Compound	Symmetry	Case	lab value	Method	Remark	Result
Ca2VN3	Cmc2_1, #36	molybdenum-for-vanadium substitution (Mo(V)), 1 out of 6	-	DFT (PBEsol)	-	ΔE_sub 1.78 eV
CaCu2Si	P6_3/mmc, #194	(10-10)-oriented surface, film thickness 3.5 Å	-	PET-OMAD-S (machine-learned potential)	-	surface energy γ 1.45 J/m^2
B6N3P2As	P3m1, #156	neutral phosphorus on the boron site (PB) (site 5 of 6), 48-site supercell, all Δμ = 0 relative to the elemental phases	-	DFT (r2SCAN)	-	defect formation energy 5.51 eV
La2AsSb	P6_3/mmc, #194	(11-20)-oriented surface, film thickness 6.6 Å	-	MACE-MPA-0 (machine-learned potential)	-	surface energy γ 0.87 J/m^2
Ti2Ni2Zn3	R-3m	Co substituting for Ni, 1 in 8	-	DFT (PBEsol)	-	ΔE_sub 0.08 eV
manganic oxide	Ia-3, #206	-	Mn2O3 (Pbca): ordered moment = 3.3 μB (for Mn, 2 K, neutron powder diffraction)	DFT (r2SCAN)	-	maximum spin magnetic moment on a single atom 3.566 μ_B
Sc3As2Se	Immm, #71	(001)-oriented surface, film thickness 11.5 Å	-	DFT (r2SCAN)	-	surface energy γ 1.65 J/m^2
Ta2NbGaN	Cmc2_1, #36	-	-	r²SCAN+SOC	doubtful: it includes the strain energy of another functional's geometry	ΔE_mix vs. Cmcm Ta3GaN and Cmcm Nb3GaN -4.015 meV atom⁻¹
westerveldite (iron monoarsenide)	-	(001)-oriented surface, film thickness 11.8 Å	-	HSEsol	not the ground state	density of states N(E) averaged over approximately EF ± 0.2 eV 0.235 states/eV per atom; spin polarization ratio near the Fermi energy 2.32 %; maximum spin magnetic moment on a single atom 2.775 μ_B
Ti3Co2Ga3	P-62m, #189	(10-10)-oriented surface, film thickness 22.8 Å	-	r²SCAN+rVV10	-	surface energy γ 2.75 J/m^2
MgCuSi	P31m, #157	germanium-for-silicon substitution (GeSi) (next to 6 Cu and 3 Mg), 1 out of 9	-	DFT (PBEsol)	-	ΔE_sub -0.02 eV
VSn2	-	(0001) thin film, ≈7 Å thick, Sn → Pb substitution at the outermost Sn sites	-	DFT (r2SCAN)	-	magnetic moment 1.06 μB/atom
RuCoPbO6	P312	-	-	DFT (PBEsol)	without LO-TO splitting	maximum zone-center phonon frequency (no LO-TO splitting) 662 cm⁻¹
manganese diboride	C2/m, #12	-	MnB2 (P6/mmm): volume = 7.93 Å³/atom (diffraction)	DFT (PBEsol)	-	average volume per atom 7.5 Å³ per atom
RhCo2Ni2Al5	P4/mmm	-	-	MACE-MPA-0 (machine-learned potential)	-	second-order elastic constant C44 121.0 GPa; Poisson's ratio (Voigt–Reuss–Hill average) 0.282; speed of sound (longitudinal, polycrystalline) 6.911 km s⁻¹; S-wave velocity of the polycrystalline material 3.811 km s⁻¹; Debye temperature derived from elastic moduli 549.9 K
BaTlSb	P6_3mc, #186	(10-10)-oriented surface, film thickness 16.7 Å	-	rMS-RPBEl	-	conduction band minimum below the vacuum level 2.51 eV